Within DFT-r2SCAN, RbAu$_4$Sn$_5$(110) (#82) (remark: perhaps lowered by a distortion) is found to have a surface energy per unit area of 0.38 J m-2.

Within DFT-PBEsol, the AlInAs$_2$/AlIn$_3$As$_4$ heterostructure with a cation-first interface and +0.25% strain in AlIn$_3$As$_4$ is found to have a magnitude of the lattice strain in the barrier layer of 2.01 %.

In experiments on NiGe (Pnma), the volume is 13.40 Å³/atom (diffraction). orthorhombic nickel germanide was studied in DFT-PBEsol, where its volume equals 13.1 A^3/atom.

scheelite-type BaWO4 (I41/a) was studied in DFT-r2SCAN, where its total magnetic moment per atom equals 0.00 Bohr magnetons per atom.